crystal & space group & system & method & remark & result & experiment \\
\hline
MgHg5Se4Te2 & P3m1 & - & PBEsol & - & volume per atom 30.3 A^3/atom & - \\
YFeB$_{2}$O$_{6}$ & R-3 & - & DSH & not the ground state & computed energy gap 6.34 eV & - \\
YZnSi & I4$_{1}$md & - & HISS & - & density of states within about 0.2 eV of the Fermi energy 0.317 states/eV per atom; arithmetic mean of the Voigt and Reuss shear moduli 72.09 GPa; Young's modulus E in the Hill approximation 172.1 GPa; C$_{11}$ 184.4 GPa; C$_{12}$ 39.67 GPa; C$_{13}$ 44.55 GPa & - \\
pyrite-type silica & Pa-3 & - & revM11 & - & computed smallest direct gap 12.94 eV & SiO2 (P42/mnm): optical gap = 8.75 eV (single crystal, 290 K, optical absorption threshold) \\
Hg$_{3}$S$_{2}$Se & P31m & fixed Cd$_{3}$S$_{2}$Se cell & PBEsol & - & computed energy gap 0.00 eV & - \\
Cu$_{2}$AgNi$_{3}$O$_{6}$ & C2/m & - & SevenNet-l3i5 (machine-learned potential) & - & Γ-point frequency of the computational cell's topmost phonon branch 450.6 cm⁻¹ & - \\
yttrium oxyiodide (YOI) & R-3m & - & r2SCAN+D3(BJ) & - & Γ-point frequency of the computational cell's topmost phonon branch 510.0 cm⁻¹ & - \\
Ta$_{5}$V & P4/mmm & - & PBEsol+DMFT & - & largest paramagnetic-state d-shell local moment at long times 0.559 μB; largest instantaneous d-electron local moment 1.932 μB; mass enhancement m*/m 1.145 & - \\
MgHgS$_{2}$ & R3m & - & WC & - & computed energy gap 0.73 eV & - \\
MgScZr & I4mm & - & HSEsol & - & volume per atom 23.0 A^3/atom & - \\
Ti$_{2}$VRh$_{9}$ & P-3m1 & - & revTPSS & doubtful: it includes the strain energy of another functional's geometry & ΔE$_{f}$ -0.57 eV/atom & - \\
Mg$_{4}$Pt$_{2}$InAl & P-6m2 & - & r²SCAN & - & ΔE$_{f}$ -0.66 eV/atom & - \\